Relaxed structures from a DFT study of interstitial Ta in Sb2S3 (Pnma)

They can include metastable forms and reference structures, such as a clean host or a free molecule. Learned potentials proposed many of the starting structures, and made any amorphous part.

A periodic cell (S72Sb48Ta, charge +5), relaxed in r2SCAN+rVV10:
121
Lattice="0 11.4668 -11.2231 0 -11.4668 -11.2231 -11.522 0 -11.2231" pbc="T T T"
S -11.489 -0.438 -29.751
Sb -9.502 -1.09 -28.156
S -7.763 1.461 -27.115
S -11.473 -2.273 -26.298
S -7.707 -2.31 -26.248
Sb -9.601 2.556 -25.759
S -9.648 -5.205 -25.468
S -9.548 6.257 -25.458
S -5.825 0.446 -24.579
Sb -5.872 -3.103 -24.182
S -9.628 0.496 -24.23
Sb -9.629 -3.193 -23.885
S -11.495 3.419 -23.422
S -7.6 3.364 -23.439
Sb -3.847 1.091 -23.294
S -7.655 -4.196 -22.727
S -7.62 7.105 -22.677
Sb -11.403 -10.374 -22.545
Sb -7.805 1.098 -22.531
Sb -9.7 -6.972 -21.76
Sb -9.518 4.502 -21.747
Sb -5.694 4.444 -21.619
S -9.653 -1.529 -21.309
S -5.521 -1.222 -21.323
S -2.158 -1.225 -21.324
S -9.541 9.944 -21.304
S -9.69 -9.265 -20.775
S -9.52 2.209 -20.763
Sb -3.84 -2.915 -20.621
S -5.661 2.061 -20.637
S -2.013 2.053 -20.647
Ta -3.843 0.445 -20.483
Sb -7.595 8.861 -20.143
S -7.788 -6.259 -19.987
S -3.846 -6.218 -19.971
S -7.561 5.082 -19.965
S -11.429 5.216 -19.981
S -3.838 5.098 -19.866
Sb -7.839 -2.559 -19.813
Sb -11.363 8.911 -19.823
S -7.589 10.939 -18.634
S -7.7 -0.437 -18.53
Sb -7.74 -8.268 -18.446
S -3.845 -0.377 -18.395
Sb -11.465 3.202 -18.446
Sb -7.646 3.137 -18.292
Sb -0.033 3.133 -18.283
Sb -3.836 3.18 -18.084
S -9.55 -3.365 -17.988
S -9.644 8.107 -17.993
S -5.765 -3.376 -17.756
S -1.913 -3.372 -17.761
S -5.743 8.013 -17.775
S -5.82 -7.159 -17.213
S -1.874 -7.159 -17.214
S -9.662 -7.149 -17.161
S -9.542 4.317 -17.168
S -5.792 4.347 -17.038
S -1.881 4.348 -17.032
Sb -9.671 -1.086 -16.94
Sb -5.723 10.316 -16.858
Sb -5.901 -1.221 -16.551
Sb -1.758 -1.206 -16.579
Sb -3.836 6.971 -16.208
Sb -3.83 -4.532 -16.093
S -3.848 -9.905 -15.966
Sb -7.593 -4.581 -16.027
Sb -0.056 -4.581 -16.031
Sb -11.509 -4.627 -15.873
S -11.444 1.464 -15.893
Sb -7.688 6.846 -15.896
S -7.676 1.462 -15.739
S -3.84 1.545 -15.705
S -0.008 1.46 -15.732
S -7.721 -2.278 -15.062
S -11.486 -2.311 -15.015
S -3.836 -2.278 -15.038
S -3.834 9.15 -15.048
Sb -5.805 -8.818 -14.752
Sb -1.881 -8.816 -14.758
Sb -9.607 2.557 -14.526
Sb -5.777 2.599 -14.406
Sb -1.915 2.599 -14.397
S -5.755 -5.218 -14.329
S -1.911 -5.207 -14.333
S -1.898 6.243 -14.27
S -5.783 6.253 -14.28
S -1.873 -11.021 -13.361
S -9.575 0.484 -13.022
S -5.746 0.52 -12.983
S -1.936 0.521 -12.976
Sb -1.806 8.367 -12.97
Sb -9.571 -3.196 -12.66
Sb -5.745 -3.218 -12.708
Sb -1.926 -3.215 -12.699
S -3.845 -8.025 -12.543
S -0.083 -8.111 -12.234
S -7.709 3.415 -12.208
S -3.842 3.455 -12.231
S -3.84 7.255 -11.601
S -3.835 -4.382 -11.518
S -0.048 -4.362 -11.458
S -0.024 7.277 -11.497
Sb -7.644 1.15 -11.206
Sb -3.846 1.187 -11.236
Sb -0.05 1.156 -11.194
Sb -5.824 4.588 -10.47
Sb -1.867 4.588 -10.468
Sb -2.006 -7.025 -10.384
S -5.707 -1.461 -10.192
S -1.96 -1.459 -10.188
S -5.792 2.317 -9.473
S -1.901 2.32 -9.466
Sb -3.834 -2.576 -8.897
Sb -0.074 -2.609 -8.914
S -0.119 -6.396 -8.746
S -3.833 -0.533 -7.378
S -0.074 -0.532 -7.408
Sb -3.843 3.206 -7.258
S -1.925 -3.455 -6.553
Sb -1.939 -1.159 -5.627

A periodic cell (S72Sb48Ta, charge -2, atomic moments summing to 0.6 μB), relaxed in r2SCAN+rVV10:
121
Lattice="0 11.4668 -11.2231 0 -11.4668 -11.2231 -11.522 0 -11.2231" pbc="T T T"
Sb -10.994 2.255 -29.221
Sb -9.563 -1.128 -28.173
Sb -11.52 -4.594 -27.246
S -7.651 1.508 -26.925
S -7.625 -2.299 -26.334
Sb -9.488 2.631 -25.554
S -9.546 -5.182 -25.522
S -9.613 6.219 -25.531
S -9.631 0.52 -24.217
S -5.786 0.473 -24.2
Sb -5.769 -3.227 -24.029
Sb -9.56 -3.139 -24.011
S -7.693 3.404 -23.491
S -11.468 3.486 -23.357
S -11.458 -4.233 -22.796
S -7.67 -4.303 -22.747
S -7.685 7.168 -22.74
Sb -11.519 -10.341 -22.388
Sb -3.806 1.121 -22.388
Sb -7.674 1.161 -22.44
Sb -9.563 4.523 -21.615
Sb -9.74 -6.883 -21.476
Sb -5.604 4.585 -21.467
S -1.92 -1.667 -21.383
S -5.721 -1.523 -21.375
S -9.576 -1.444 -21.367
S -9.641 9.945 -21.374
S -9.594 -9.211 -20.706
S -5.757 2.251 -20.72
S -9.543 2.279 -20.642
S -1.926 1.567 -20.421
Sb -3.868 -2.741 -20.144
Sb -11.516 -2.557 -20.128
Sb -7.684 -2.576 -20.11
Sb -11.491 8.727 -20.142
Sb -7.674 8.891 -20.109
S -3.848 -6.277 -19.891
S -11.498 5.189 -19.893
S -7.74 -6.273 -19.841
S -7.598 5.194 -19.841
S -3.704 5.247 -19.783
Ta -1.915 3.505 -19.143
S -3.815 -0.69 -18.61
S -0.022 -0.689 -18.614
S -7.649 -0.524 -18.627
S -7.707 10.949 -18.632
Sb -11.495 3.169 -18.366
Sb -7.691 -8.288 -18.253
Sb -7.653 3.175 -18.267
Sb -4.365 2.258 -18
S -9.611 -3.435 -17.861
S -5.749 8.034 -17.866
S -5.772 -3.464 -17.809
S -1.919 -3.542 -17.779
S -9.589 8.006 -17.817
S -9.635 -7.221 -17.118
S -5.716 -7.163 -17.082
S -1.907 -7.196 -17.12
S -5.721 4.246 -17.112
S -9.628 4.298 -17.089
Sb -5.789 -1.135 -16.939
S -1.922 4.433 -16.862
Sb -1.916 -1.278 -16.787
Sb -9.651 -1.208 -16.793
Sb -5.706 10.257 -16.786
Sb -7.708 -4.58 -16.067
Sb -7.678 6.897 -16.084
Sb -3.821 6.857 -16.102
Sb -3.863 -4.593 -16.025
S -3.818 -10.046 -15.733
S -7.706 1.505 -15.696
S -3.764 1.505 -15.664
S -0.08 1.5 -15.667
S -11.509 -2.288 -15.112
S -7.736 -2.304 -15.107
S -3.85 9.185 -15.118
S -3.837 -2.323 -15.044
S -0.003 -2.324 -15.043
Sb -1.917 3.011 -14.755
Sb -1.913 -8.973 -14.418
Sb -5.704 -8.943 -14.41
Sb -9.653 2.525 -14.425
S -5.814 -5.18 -14.292
S -1.92 -5.237 -14.274
Sb -5.864 2.637 -14.335
S -5.754 6.22 -14.317
S -1.924 6.329 -14.312
S -1.906 -11.013 -12.951
S -9.575 0.487 -12.962
S -5.729 0.53 -12.988
S -1.915 0.659 -12.971
Sb -9.586 -3.222 -12.804
Sb -1.917 -3.152 -12.831
Sb -5.801 -3.134 -12.782
Sb -1.921 8.313 -12.706
S -7.664 3.414 -12.249
S -3.762 -8.084 -12.122
S -0.066 -8.068 -12.098
S -3.88 3.487 -12.137
S -3.9 -4.231 -11.57
S -3.836 7.122 -11.546
S -0.002 7.125 -11.549
Sb -3.769 1.167 -11.264
Sb -0.055 1.162 -11.272
Sb -7.657 1.171 -11.198
Sb -1.913 -6.61 -10.401
Sb -5.791 4.53 -10.39
Sb -1.917 4.546 -10.431
S -1.915 -1.46 -10.173
S -5.779 -1.439 -10.14
S -1.915 2.281 -9.457
S -5.804 2.282 -9.421
Sb -3.836 -2.554 -8.909
S -0.138 -6.217 -8.564
S -3.819 -0.532 -7.381
S -0.01 -0.531 -7.385
Sb -3.842 3.176 -7.131
S -1.917 -3.461 -6.613
Sb -1.918 -1.173 -5.638
Sb -0.037 -4.608 -4.883
S -0.005 1.416 -4.518

A periodic cell (S72Sb48Ta, atomic moments summing to 0.6 μB), relaxed in r2SCAN+rVV10:
121
Lattice="0 11.4668 -11.2231 0 -11.4668 -11.2231 -11.522 0 -11.2231" pbc="T T T"
Sb -10.981 2.277 -29.224
Sb -9.577 -1.166 -28.154
Sb -11.519 -4.59 -27.309
S -7.694 1.455 -27.011
S -11.508 -2.327 -26.32
S -7.67 -2.298 -26.341
S -9.573 -5.227 -25.553
Sb -9.512 2.587 -25.628
S -9.61 6.249 -25.554
S -5.795 0.484 -24.274
S -9.584 0.524 -24.204
Sb -9.593 -3.197 -24.062
Sb -5.776 -3.19 -24.045
S -11.466 -8.078 -23.569
S -11.492 3.433 -23.43
S -7.655 3.429 -23.449
S -7.677 -4.293 -22.769
S -7.681 7.161 -22.767
Sb -11.468 -10.342 -22.559
Sb -3.881 1.119 -22.559
Sb -7.661 1.155 -22.457
Sb -11.486 1.177 -22.405
Sb -9.659 -6.92 -21.6
Sb -5.665 4.537 -21.596
Sb -9.502 4.554 -21.625
S -9.593 -1.458 -21.406
S -5.737 -1.473 -21.405
S -1.91 -1.474 -21.404
S -9.616 9.988 -21.404
S -1.916 2.318 -20.889
S -9.651 -9.212 -20.754
S -5.691 2.231 -20.776
S -9.563 2.262 -20.705
Sb -3.831 -2.65 -20.222
Sb -11.516 8.811 -20.219
Sb -7.681 -2.573 -20.144
Sb -7.671 8.893 -20.144
S -3.577 5.179 -19.999
S -7.73 -6.297 -19.904
S -3.832 -6.269 -19.913
S -7.596 5.145 -19.904
S -11.484 5.192 -19.913
Ta -1.911 3.726 -18.811
S -3.794 -0.633 -18.635
S -0.037 -0.639 -18.635
S -11.521 -0.532 -18.637
S -7.665 -0.53 -18.649
S -7.689 10.935 -18.647
Sb -11.491 3.159 -18.37
Sb -7.717 -8.323 -18.258
Sb -7.614 3.117 -18.223
Sb -4.367 2.278 -17.992
S -5.763 -3.463 -17.864
S -9.608 -3.446 -17.868
S -9.591 8.001 -17.859
S -5.752 8.02 -17.859
S -1.917 -3.521 -17.817
S -9.623 -7.18 -17.159
S -1.901 -7.198 -17.155
S -5.731 -7.178 -17.135
S -9.601 4.293 -17.129
S -5.723 4.29 -17.145
Sb -9.619 -1.184 -16.875
Sb -5.78 -1.167 -16.928
Sb -5.741 10.283 -16.869
Sb -1.916 -1.253 -16.845
S -1.921 4.429 -16.697
Sb -7.693 -4.57 -16.102
Sb -3.848 -4.59 -16.094
Sb -7.678 6.9 -16.097
Sb -3.832 6.912 -16.063
S -3.845 -10.029 -15.813
S -11.483 1.444 -15.815
S -7.648 1.462 -15.779
S -3.826 1.439 -15.635
S -0.004 1.44 -15.638
S -11.508 -2.264 -15.106
S -7.688 -2.301 -15.126
S -3.854 -2.329 -15.101
S -3.845 9.207 -15.103
Sb -5.73 -8.917 -14.528
Sb -1.909 -8.94 -14.526
Sb -9.611 2.558 -14.521
Sb -5.822 2.591 -14.394
S -5.789 -5.229 -14.338
S -1.92 -5.226 -14.333
Sb -1.906 2.66 -14.305
S -5.752 6.25 -14.322
S -1.916 6.338 -14.277
S -1.897 -10.984 -13.072
S -9.545 0.495 -13.041
S -5.77 0.534 -12.966
S -1.915 0.541 -12.956
Sb -1.922 -3.159 -12.874
Sb -9.578 -3.196 -12.821
Sb -5.772 -3.203 -12.84
Sb -1.917 8.357 -12.79
S -3.87 -8.092 -12.359
S -7.689 3.447 -12.21
S -3.847 3.441 -12.202
S -3.838 -4.261 -11.585
S -0.003 -4.255 -11.582
S -0.001 7.196 -11.55
S -3.829 7.201 -11.547
Sb -7.682 1.175 -11.215
Sb -3.839 1.183 -11.184
Sb -1.909 -6.798 -10.718
Sb -5.804 4.57 -10.402
Sb -1.885 4.574 -10.413
S -5.766 -1.455 -10.183
S -1.921 -1.449 -10.193
S -5.769 2.283 -9.471
S -1.903 2.286 -9.472
Sb -3.831 -2.565 -8.939
Sb -0.004 -2.565 -8.935
S -0.261 -6.281 -8.774
S -3.837 -0.536 -7.411
Sb -3.834 3.163 -7.162
S -1.92 -3.436 -6.628
Sb -1.918 -1.167 -5.655
Sb -0.018 -4.556 -4.849

A periodic cell (S72Sb48Ta, charge +2, atomic moments summing to 0.6 μB), relaxed in r2SCAN+rVV10:
121
Lattice="0 11.4668 -11.2231 0 -11.4668 -11.2231 -11.522 0 -11.2231" pbc="T T T"
Ta -10.012 -1.669 -30.27
Sb -9.725 -0.89 -27.421
S -7.691 1.46 -27.038
S -7.822 -2.287 -26.469
Sb -9.602 2.589 -25.74
S -9.652 -5.216 -25.596
S -9.645 6.262 -25.479
S -5.773 0.508 -24.251
S -9.61 0.544 -24.244
Sb -9.658 -3.246 -23.999
Sb -5.896 -3.163 -24.004
S -7.676 3.455 -23.483
S -7.756 -4.335 -22.738
Sb -7.679 1.192 -22.49
Sb -3.859 1.173 -22.502
Sb -9.611 -6.943 -21.698
Sb -5.752 4.548 -21.706
Sb -9.584 4.565 -21.724
S -9.65 -1.449 -21.403
S -5.916 -1.424 -21.434
S -2.135 -1.41 -21.437
S -9.321 9.923 -21.398
S -9.615 -9.204 -20.703
S -9.606 2.3 -20.747
S -5.767 2.284 -20.727
S -1.934 2.271 -20.721
Sb -7.32 8.724 -20.596
Sb -3.983 -2.584 -20.289
Sb -7.767 -2.574 -20.152
Sb -11.511 -2.568 -20.111
S -11.51 5.173 -19.958
S -7.683 5.204 -19.97
S -3.847 5.218 -19.955
S -7.699 -6.261 -19.95
S -3.839 -6.233 -19.949
S -7.729 10.799 -18.863
S -0.248 -0.29 -18.735
S -3.985 -0.56 -18.625
S -7.767 -0.541 -18.615
Sb -7.691 -8.282 -18.432
Sb -7.689 3.178 -18.445
Sb -3.847 3.207 -18.421
Sb -0.014 3.218 -18.411
S -9.749 7.727 -18.122
S -9.655 -3.466 -17.785
S -5.848 -3.47 -17.798
S -1.975 -3.406 -17.815
S -5.783 7.961 -17.836
S -9.604 -7.16 -17.158
S -5.765 -7.183 -17.174
S -1.91 -7.177 -17.167
S -9.613 4.24 -17.152
S -5.791 4.296 -17.171
S -1.942 4.315 -17.152
Sb -5.921 10.265 -16.989
Sb -9.682 -1.171 -16.864
Sb -5.873 -1.154 -16.889
Sb -2.154 -1.142 -16.869
Sb -7.713 -4.582 -16.109
Sb -3.879 -4.572 -16.15
Sb -0.087 -4.6 -16.116
Sb -7.727 6.826 -16.145
Sb -3.915 6.915 -16.133
S -3.839 -10.037 -15.814
S -7.696 1.43 -15.806
S -3.856 1.463 -15.81
S -0.001 1.5 -15.797
S -3.864 -2.28 -15.142
S -0.011 -2.269 -15.132
S -3.921 9.174 -15.089
S -7.71 -2.337 -15.047
Sb -5.744 -8.938 -14.539
Sb -1.933 -8.938 -14.539
Sb -9.615 2.512 -14.533
Sb -5.789 2.539 -14.529
Sb -1.964 2.56 -14.503
S -5.733 -5.234 -14.368
S -1.909 -5.184 -14.364
S -5.905 6.295 -14.375
S -1.999 6.26 -14.292
S -1.929 -10.959 -13.012
Sb -9.588 -3.072 -12.976
S -9.607 0.493 -12.993
S -5.768 0.522 -13.026
S -1.929 0.518 -13.032
Sb -5.676 -3.182 -12.933
Sb -2.071 8.361 -12.946
Sb -1.914 -3.196 -12.76
S -3.848 -8.032 -12.267
S -3.852 3.47 -12.278
S -0.007 3.46 -12.273
S -0.011 -8.074 -12.224
S -7.689 3.431 -12.236
S -3.793 -4.337 -11.593
S -7.61 -4.233 -11.644
S -3.994 7.216 -11.597
S -0.044 7.311 -11.589
S -0.019 -4.344 -11.531
Sb -3.847 1.207 -11.292
Sb -0.015 1.205 -11.271
Sb -0.029 -10.328 -11.234
Sb -7.698 1.159 -11.247
Sb -1.922 -6.928 -10.471
Sb -5.783 4.551 -10.468
Sb -1.926 4.592 -10.465
S -5.477 -1.394 -10.363
S -1.853 -1.445 -10.191
S -5.752 2.293 -9.48
S -1.925 2.317 -9.511
Sb -0.679 8.214 -9.272
Sb -3.734 -2.561 -8.972
S -0.013 -6.251 -8.732
S -3.863 -0.552 -7.416
S -0.039 -0.547 -7.365
Sb -0.011 3.147 -7.18
Sb -3.848 3.2 -7.232
S -1.952 -3.46 -6.557
Sb -2.04 -1.168 -5.623
Sb -0.052 -4.594 -4.797
S -0.011 1.423 -4.58
S -0.046 -2.322 -3.783

A periodic cell (S72Sb48Ta, charge +4, atomic moments summing to 0.6 μB), relaxed in r2SCAN+rVV10:
121
Lattice="0 11.4668 -11.2231 0 -11.4668 -11.2231 -11.522 0 -11.2231" pbc="T T T"
Sb -11.429 -2.512 -31.086
S -11.514 -0.423 -29.744
Sb -9.524 -1.091 -28.147
S -7.77 1.465 -27.105
S -11.476 -2.27 -26.292
S -7.701 -2.297 -26.258
Sb -9.611 2.555 -25.747
S -9.642 -5.195 -25.481
S -9.575 6.274 -25.472
S -5.832 0.446 -24.559
Sb -5.865 -3.111 -24.183
S -9.653 0.505 -24.239
Sb -9.624 -3.182 -23.908
S -11.503 3.43 -23.421
S -7.614 3.365 -23.439
Sb -3.848 1.087 -23.269
S -7.652 -4.196 -22.735
S -7.659 7.128 -22.689
Sb -11.428 -10.363 -22.52
Sb -7.787 1.103 -22.502
Sb -9.701 -6.964 -21.763
Sb -9.519 4.509 -21.755
Sb -5.692 4.452 -21.599
S -9.638 -1.504 -21.318
S -5.514 -1.241 -21.308
S -2.157 -1.249 -21.307
S -9.579 9.976 -21.309
S -9.692 -9.252 -20.776
S -9.527 2.22 -20.762
S -5.704 2.06 -20.695
S -1.977 2.063 -20.7
Sb -3.843 -2.922 -20.633
Ta -3.838 0.474 -20.441
Sb -7.635 8.879 -20.141
S -7.786 -6.251 -19.988
S -3.852 -6.22 -19.962
S -7.572 5.107 -19.966
S -11.438 5.221 -19.983
Sb -7.795 -2.526 -19.854
S -3.839 5.121 -19.85
S -7.616 10.953 -18.637
S -7.689 -0.426 -18.533
Sb -7.744 -8.257 -18.444
Sb -11.474 3.211 -18.448
S -3.844 -0.378 -18.347
Sb -7.651 3.148 -18.31
Sb -0.033 3.151 -18.303
Sb -3.841 3.185 -18.129
S -9.544 -3.349 -17.99
S -9.664 8.114 -17.977
S -5.753 8.027 -17.799
S -5.775 -3.362 -17.747
S -1.922 -3.361 -17.745
S -5.824 -7.157 -17.209
S -1.883 -7.157 -17.212
S -9.664 -7.135 -17.168
S -9.547 4.327 -17.176
S -5.792 4.35 -17.053
S -1.889 4.35 -17.05
Sb -9.669 -1.084 -16.935
Sb -5.734 10.328 -16.876
Sb -5.896 -1.196 -16.558
Sb -1.779 -1.185 -16.574
Sb -3.846 6.975 -16.221
Sb -3.839 -4.526 -16.077
S -3.853 -9.91 -15.953
Sb -7.605 -4.566 -16.044
Sb -0.068 -4.563 -16.05
Sb -11.512 -4.604 -15.911
S -11.448 1.469 -15.887
Sb -7.712 6.867 -15.929
S -7.667 1.479 -15.754
S -3.842 1.548 -15.705
S -0.024 1.479 -15.748
S -7.734 -2.273 -15.065
S -3.844 9.162 -15.075
S -11.507 -2.292 -15.041
S -3.847 -2.27 -15.024
Sb -5.807 -8.825 -14.732
Sb -1.89 -8.818 -14.741
Sb -9.605 2.562 -14.527
Sb -5.775 2.611 -14.424
Sb -1.921 2.611 -14.412
S -5.773 -5.202 -14.326
S -1.92 -5.198 -14.329
S -5.788 6.264 -14.308
S -1.902 6.254 -14.299
S -1.869 -11.018 -13.344
S -9.563 0.501 -13.033
S -5.749 0.535 -12.99
S -1.943 0.533 -12.984
Sb -1.832 8.355 -12.965
Sb -9.593 -3.182 -12.68
Sb -5.764 -3.2 -12.708
Sb -1.928 -3.201 -12.704
S -3.846 -8.033 -12.542
S -0.078 -8.103 -12.237
S -7.71 3.429 -12.21
S -3.846 3.462 -12.226
S -3.84 7.22 -11.621
S -3.847 -4.358 -11.525
S -0.033 -4.343 -11.472
S -0.045 7.28 -11.5
Sb -7.662 1.15 -11.236
Sb -3.852 1.197 -11.229
Sb -0.044 1.151 -11.226
Sb -5.823 4.585 -10.464
Sb -1.875 4.584 -10.461
Sb -2.001 -7.01 -10.375
S -5.733 -1.457 -10.191
S -1.959 -1.454 -10.191
S -5.793 2.318 -9.468
S -1.911 2.32 -9.458
Sb -3.844 -2.571 -8.912
Sb -0.058 -2.592 -8.916
S -0.113 -6.364 -8.747
S -3.846 -0.523 -7.398
S -0.068 -0.517 -7.415
Sb -3.851 3.202 -7.264
S -1.933 -3.44 -6.581
Sb -1.942 -1.149 -5.644

A periodic cell (S72Sb48Ta, charge -4, atomic moments summing to 0.5 μB), relaxed in r2SCAN+rVV10:
121
Lattice="0 11.4668 -11.2231 0 -11.4668 -11.2231 -11.522 0 -11.2231" pbc="T T T"
S -11.415 -0.512 -29.912
Sb -11.464 3.005 -29.293
Sb -9.653 -1.19 -28.082
S -11.243 1.44 -27.164
S -7.593 1.451 -26.985
S -11.512 -2.325 -26.48
S -7.665 -2.292 -26.315
Sb -9.565 2.627 -25.884
S -9.668 -5.192 -25.539
S -9.479 0.577 -24.211
S -5.698 0.559 -24.217
Sb -5.736 -3.211 -24.051
Sb -9.646 -3.203 -23.867
S -7.618 3.462 -23.395
S -7.638 -4.318 -22.785
S -11.476 7.191 -22.816
S -7.711 7.129 -22.743
Sb -11.51 -10.278 -22.521
S -11.283 -4.387 -22.525
Sb -11.313 1.178 -22.506
Sb -7.555 1.156 -22.509
Sb -3.796 1.225 -22.392
Sb -9.635 4.554 -21.65
Sb -5.817 4.571 -21.665
Sb -9.831 -6.708 -21.63
Sb -6.022 -6.748 -21.52
S -9.628 -1.454 -21.444
S -5.738 -1.506 -21.422
S -1.863 -1.464 -21.407
S -9.539 9.999 -21.404
S -9.629 -9.169 -20.668
S -9.602 2.233 -20.747
S -5.721 2.283 -20.673
S -1.968 2.347 -20.624
Sb -11.416 -2.66 -20.214
Sb -3.79 -2.601 -20.166
Sb -11.494 8.892 -20.106
Sb -7.592 -2.58 -20.031
Sb -7.726 8.877 -20.033
S -7.722 5.127 -19.896
S -3.807 -6.177 -19.781
S -7.84 -6.097 -19.762
S -11.397 5.227 -19.822
S -3.87 5.25 -19.846
S -7.746 -0.465 -18.734
S -3.793 -0.54 -18.734
Sb -3.745 3.142 -18.572
S -7.596 10.961 -18.639
Sb -7.693 -8.233 -18.417
Sb -7.723 3.077 -18.239
S -5.758 -3.452 -18.022
S -1.89 -3.443 -17.955
S -9.551 -3.458 -17.892
S -9.536 8.026 -17.932
S -5.731 8.007 -17.864
S -5.78 -7.207 -17.092
S -1.929 4.13 -17.081
S -5.741 4.261 -17.12
S -9.679 -7.085 -17.009
Sb -5.626 -1.166 -16.973
S -9.524 4.291 -17.05
Sb -1.851 -1.227 -16.919
Sb -9.482 -1.125 -16.904
Sb -5.762 10.274 -16.883
Sb -11.427 -4.524 -16.079
Sb -7.566 -4.483 -16.125
S -4.213 1.2 -16.088
Sb -3.773 6.894 -16.065
Sb -0.127 -4.67 -16.039
S -7.995 1.314 -15.988
Sb -7.762 6.907 -16.043
Sb -3.775 -5.145 -15.862
S -3.816 -10.051 -15.754
S -7.63 -2.225 -15.165
S -3.809 -1.953 -15.165
S -11.471 -2.269 -15.08
S -3.825 9.136 -15.072
Sb -5.531 2.881 -14.835
Sb -9.6 2.593 -14.701
Sb -5.713 -8.864 -14.565
Sb -1.941 -8.843 -14.573
S -9.516 -5.161 -14.353
S -1.876 -5.187 -14.277
S -5.76 6.224 -14.336
S -1.856 6.301 -14.329
S -5.715 -5.192 -14.24
Sb -2.804 3.047 -14.06
Ta -3.464 0.242 -13.925
S -1.169 -0.038 -13.428
S -5.692 0.517 -13.058
S -1.892 -10.872 -12.979
S -9.574 0.642 -12.897
Sb -1.876 8.336 -12.857
Sb -9.56 -3.16 -12.808
Sb -5.725 -3.142 -12.537
Sb -2.275 -2.158 -12.513
S -3.826 -7.985 -12.165
S -0.083 3.429 -12.198
S -0.048 -7.931 -12.122
S -7.583 3.547 -12.082
S -3.872 3.46 -11.759
S -3.785 7.173 -11.589
S -3.978 -4.301 -11.328
Sb -3.964 0.93 -11.267
Sb -7.848 1.383 -10.959
Sb -1.947 -6.837 -10.397
Sb -1.981 4.59 -10.294
S -5.75 -1.496 -10.152
S -1.934 -1.392 -10.106
S -1.847 2.372 -9.198
S -5.935 2.511 -9.166
Sb -3.903 -2.662 -8.911
S -0.049 -6.3 -8.625
S -0.025 -0.54 -7.454
S -3.825 -0.546 -7.411
Sb -0.01 3.102 -7.288
Sb -3.836 3.172 -7.244
S -1.897 -3.476 -6.611
S -1.864 4.173 -5.904
Sb -1.862 -1.171 -5.745
S -0.047 1.431 -4.519

A periodic cell (S72Sb48Ta, charge +3), relaxed in r2SCAN+rVV10:
121
Lattice="0 11.4668 -11.2231 0 -11.4668 -11.2231 -11.522 0 -11.2231" pbc="T T T"
Sb -9.496 -1.131 -28.155
S -7.738 1.434 -27.033
S -7.668 -2.249 -26.495
S -11.328 -2.214 -26.18
Sb -9.638 2.557 -25.81
S -9.333 -5.393 -25.526
S -9.711 6.265 -25.505
Ta -11.039 -4.065 -24.92
S -5.781 0.496 -24.295
S -9.66 0.533 -24.222
Sb -5.699 -3.129 -23.902
Sb -8.841 -2.434 -23.631
S -11.508 -8.048 -23.496
S -7.693 3.413 -23.486
S -7.459 -4.359 -22.698
S -7.78 7.155 -22.741
Sb -7.651 1.121 -22.558
Sb -3.837 1.156 -22.54
Sb -11.52 1.19 -22.438
Sb -9.598 -6.89 -21.685
Sb -9.564 4.526 -21.722
Sb -5.758 4.522 -21.708
S -1.934 -1.442 -21.455
S -5.669 -1.444 -21.42
S -9.668 10.015 -21.39
S -9.508 -1.578 -21.332
S -5.733 2.256 -20.759
S -1.927 2.251 -20.768
S -9.635 -9.156 -20.719
S -9.58 2.269 -20.714
Sb -3.794 -2.611 -20.261
Sb -7.569 -2.607 -20.078
Sb -7.765 8.903 -20.093
S -7.641 5.177 -19.956
S -3.832 5.195 -19.975
S -7.767 -6.234 -19.916
S -3.817 -6.17 -19.903
S -11.463 5.173 -19.92
S -11.494 -0.509 -18.712
S -7.674 11.004 -18.68
S -7.555 -0.586 -18.608
S -0.098 -0.547 -18.615
S -3.786 -0.651 -18.547
Sb -11.433 3.081 -18.524
Sb -7.607 3.127 -18.47
Sb -7.783 -8.276 -18.413
Sb -3.841 3.187 -18.449
Sb -0.056 3.191 -18.405
S -9.633 -3.408 -17.999
S -9.588 8.09 -17.962
S -5.757 8.089 -17.902
S -2 -3.588 -17.792
S -5.731 -3.563 -17.731
S -5.837 -7.223 -17.187
S -9.531 4.159 -17.176
S -5.737 4.268 -17.166
S -9.701 -7.176 -17.114
S -1.96 4.294 -17.137
Sb -9.595 -1.157 -16.91
Sb -1.934 -1.235 -16.87
Sb -5.742 10.376 -16.865
Sb -5.738 -1.243 -16.751
Sb -0.381 -5.178 -16.66
Sb -7.642 6.984 -16.29
Sb -7.792 -4.653 -15.964
Sb -4.09 -4.586 -16.049
Sb -3.883 6.904 -16.02
S -3.815 -9.998 -15.804
S -11.462 1.375 -15.777
S -7.631 1.385 -15.831
S -3.833 1.407 -15.804
S -0.065 1.431 -15.793
S -7.783 -2.312 -15.156
S -3.803 9.25 -15.196
S -3.882 -2.37 -15.037
Sb -5.747 -8.925 -14.568
Sb -9.567 2.513 -14.617
Sb -5.75 2.528 -14.579
Sb -1.949 2.574 -14.578
Sb -1.887 -8.96 -14.472
S -1.497 -5.285 -14.392
S -5.747 6.346 -14.395
S -5.937 -5.226 -14.279
S -1.942 6.3 -14.324
S -1.891 -10.994 -13.015
S -9.535 0.506 -13.001
S -5.755 0.528 -13.011
S -1.964 0.57 -12.968
Sb -9.659 -3.155 -12.733
Sb -5.9 -3.126 -12.714
Sb -1.887 8.337 -12.729
S -3.837 -8.056 -12.334
Sb -2.189 -2.742 -12.245
S -0.024 3.447 -12.196
S -3.874 3.5 -12.173
S -7.622 3.466 -12.142
S -3.994 -4.319 -11.582
S -3.735 7.156 -11.522
S -0.024 7.156 -11.521
S -0.335 -4.206 -11.447
Sb -7.735 1.137 -11.328
Sb -3.833 1.196 -11.27
Sb -0.025 -10.272 -11.209
Sb -1.915 -6.933 -10.518
Sb -1.922 4.559 -10.464
Sb -5.79 4.594 -10.436
S -5.828 -1.468 -10.208
S -2.04 -1.421 -10.11
S -1.934 2.301 -9.446
S -5.73 2.38 -9.271
Sb -0.011 8.915 -8.899
Sb -3.987 -2.544 -8.841
S -0.052 -6.259 -8.732
Sb -0.013 -2.73 -8.561
S -3.865 -0.487 -7.433
Sb -4.019 3.179 -7.425
S -1.909 -3.37 -6.703
S -1.741 4.237 -5.921
Sb -1.933 -1.129 -5.62
Sb -0.081 -4.561 -4.818
S -0.004 -2.242 -3.959
